DFT results

PET-OMat-S (machine-learned potential) predicts that AgNiPI (No. 160) (remark: without LO-TO splitting) has a top zone-centre optical mode of 349 cm-1.
DFT (PBEsol) gives zincblende CuCl (+1% uniaxial deformation along [001]) (remark: without LO-TO splitting) a top zone-centre optical mode of 172 cm-1. Measurements on unstrained CuCl (F-43m) find a highest zone-centre phonon of 166 cm⁻¹ (4.2 K, inelastic neutron scattering).
DFT (PBE) predicts that B3Al2As5 (C2) (remark: without LO-TO splitting) has a top zone-centre optical mode of 605 cm-1.
PET-OMat-S+D3(BJ) (machine-learned potential) gives Al2PAs (No. 160) (remark: without LO-TO splitting) a top zone-centre optical mode of 425 cm-1.
MEAM (force field) gives Co3Fe2Ni5 (P4/mmm) (remark: without LO-TO splitting) a top zone-centre optical mode of 297 cm-1.
PET-MAD-S 1.6 (machine-learned potential) gives PtGe (No. 216) (constrained to the SnGe lattice) (remark: without LO-TO splitting) a top zone-centre optical mode of 125 cm-1.
MACE-MPA-0 (machine-learned potential) predicts that Fe2MnPtB4 (No. 6) (remark: without LO-TO splitting) has a top zone-centre optical mode of 617 cm-1.
SevenNet-0 (machine-learned potential) predicts that PdIrGeSi (Pm) (remark: without LO-TO splitting) has a top zone-centre optical mode of 350 cm-1.
PET-OMAD-S (machine-learned potential) predicts that B2 ScAl (No. 221) (+4.5% biaxial strain in (111), no Poisson relaxation) (remark: without LO-TO splitting) has a top zone-centre optical mode of 284 cm-1.
PET-OMat-S (machine-learned potential) gives InGaN2 (No. 115) (+3.6% shear, axes [110] and [001]) (remark: without LO-TO splitting) a top zone-centre optical mode of 592 cm-1.
PET-MAD-S 1.6 (machine-learned potential) gives MgBeSe2 (R-3m) (remark: without LO-TO splitting) a top zone-centre optical mode of 426 cm-1.
PET-MAD-S 1.6 (machine-learned potential) predicts that TaNbSb2 (No. 44) (remark: without LO-TO splitting) has a top zone-centre optical mode of 239 cm-1.
DFT (PBEsol) predicts that Cd2SSe (No. 123) (+1.6% [001] uniaxial strain, lateral dimensions fixed) (remark: without LO-TO splitting) has a top zone-centre optical mode of 184 cm-1.
rVV10 gives Ga2TeSe (P-6m2) (remark: without LO-TO splitting) a top zone-centre optical mode of 275 cm-1.
MACE-MPA-0 (machine-learned potential) predicts that Sr2HfSnO6 (No. 12) (remark: without LO-TO splitting) has a top zone-centre optical mode of 734 cm-1.
DFT (PBEsol) predicts that Sc4IrCuZn2 (R-3m) (remark: without LO-TO splitting) has a top zone-centre optical mode of 249 cm-1.